First-principles data

compound; space group; system; lab value; theory; remark; result
Zr2HfC3; P-3m1; -; -; DFT-LDA; -; electronic density of states near the Fermi level (within about 0.2 eV) 0.150 states/eV per atom
hafnium titanium nickel silicide (HfTi2NiSi4); Pm; -; -; DFT (r2SCAN); -; "unit-cell edge length a 4.915 angstrom; unit-cell edge length b 3.694 angstrom; c lattice constant 6.789 angstrom; volumetric mass density 6.086 g cm⁻³; ⟨d_NN⟩ 2.412 angstrom; angle β between the conventional lattice vectors a and c 99.71 degrees"
orthorhombic magnesium germanium nitride; -; -0.75% biaxial strain in the (001) plane; -; DFT (PBE); without LO-TO splitting; highest phonon wavenumber at q = 0 (without LO–TO splitting) 752 cm⁻¹
zirconium platinum silicide (Zr4PtSi3); Pm; -; -; DFT (PBE); -; average of the 7 shortest interatomic distances from the Zr site 2.835 angstrom
hcp nickel; P63/mmc; -; -; DFT (PBE); without LO-TO splitting; highest phonon wavenumber at q = 0 (without LO–TO splitting) 283 cm⁻¹
Nb2S2SeTe; P3m1; P3m1 order with 23% unlike pairs; -; optB86b-vdW; doubtful; electronic density of states near the Fermi level (within about 0.4 eV) 0.804 states/eV per atom
lanthanum niobate; P-4m2; -; -; DFT (PBE); doubtful; average electron effective mass 0.69 m₀
LiSbF2Br2; Pmn21; -; -; PBE+D3(BJ); -; directionally averaged hole effective mass (harmonic mean) 1.372 m₀
HgTiPt2; Fm-3m; -; -; DFT (PBE); -; "volumetric mass density 15.58 g cm⁻³; ⟨d_NN⟩ 2.807 angstrom; unit-cell edge length a 6.481 angstrom; average of the 8 shortest interatomic distances from the Hg site 2.807 angstrom"
hafnium niobium titanium oxide (HfNb2TiO8); Cmm2; -3% uniaxial strain along [001]; -; MACE-MPA-0 (machine-learned potential); -; mean atomic volume 12.0 Å³ per atom
Nb5Al2C3; R-3m; +2.25% biaxial strain in the (0001) plane; -; PET-OMAD-S (machine-learned potential); -; mean atomic volume 14.1 Å³ per atom
lithium manganese iron oxide (Li2MnFeO4); I-4m2; +2% uniaxial strain along [110], other dimensions held; -; DFT (PBE); -; net magnetization 1.02 μ_B/atom
B1 silver chloride; -; +3% biaxial strain in the (110) plane, other dimensions held; -; PBE+D3(BJ); -; "strain-induced change in total energy 11.37 meV/atom; average in-plane normal stress (+ tensile, − compressive) 2.654 GPa"
B6N5P; Cm; -1% biaxial strain in the (010) plane; -; DFT (r2SCAN); -; mean atomic volume 6.7 Å³ per atom
lead zirconium hafnium oxide (Pb2ZrHfO6); R3m; -; -; HSE06@PBE; -; calculated direct band gap 4.095 eV
quartz (silica); P3221; +2.4% biaxial strain in the (0001) plane; -; DFT (PBEsol); -; ε_⊥ (normal to the (0001) plane) -0.316 %
indium gallium arsenide (InGa2As3); Cmc21; -; -; GFN1-xTB (tight binding); -; mean atomic volume 24.3 Å³ per atom
AlGa4PAs4; R3m; -; -; DFT (PBE); -; mean atomic volume 23.4 Å³ per atom
Zn4TeSe2S; P-42m; -; -; PW91; -; E_f -0.58 eV per atom
lutetium yttrium aluminum oxide (LuYAl2O6); R32; -; -; MS2; -; calculated direct band gap 5.689 eV
NbS2; -; sheet; -; DFT (r2SCAN); -; electron work function 5.40 eV
cesium potassium tungsten fluoride (CsKWF6); I-4m2; -; -; DFT-LDA; -; "unit-cell edge length a 5.988 angstrom; c lattice constant 8.464 angstrom; volumetric mass density 5.142 g cm⁻³; ⟨d_NN⟩ 2.191 angstrom"
In2SeS; -; sheet; -; DFT (PBE); doubtful; electron affinity (EA) 4.73 eV
HfTiGe2; Pmma; -3.6% uniaxial strain along [001], other dimensions held; -; DFT (PBE); -; calculated energy gap 0.00 eV
HfSiC2; P3m1; -; -; DFT (PBEsol); doubtful; average electron effective mass 0.60 m₀
NbWCo6; P-6m2; -; -; PET-OMat-S (machine-learned potential); -; elastic stiffness coefficient c44 109.1 GPa
niobium boride (Nb3B4); Immm; -3% biaxial strain in the (001) plane, other dimensions held; -; DFT (r2SCAN); -; electronic density of states near the Fermi level (within about 0.2 eV) 0.262 states/eV per atom
BaSrZr2O6; P4/mmm; -; -; DFT (r2SCAN); -; E_f -3.57 eV per atom
Pt2GeSi; Pmc21; -1.6% uniaxial strain along [100]; -; rVV10; -; electronic density of states near the Fermi level (within about 0.2 eV) 0.238 states/eV per atom
rubidium chromium oxide (RbCr11O17); R3m; -; -; PBE+U; -; net magnetization 1.14 μ_B/atom
sodium niobium sulfide (NaNbS2); P63/mmc; -3.6% biaxial strain in the (10-10) plane; unstrained NaNbS2 (P63/mmc): volume = 17.81 Å³/atom (diffraction); DFT (PBE); -; mean atomic volume 17.1 Å³ per atom
silver cadmium aluminum telluride (AgCd2AlTe4); P1; -; -; DFT (r2SCAN); -; E_f -0.47 eV per atom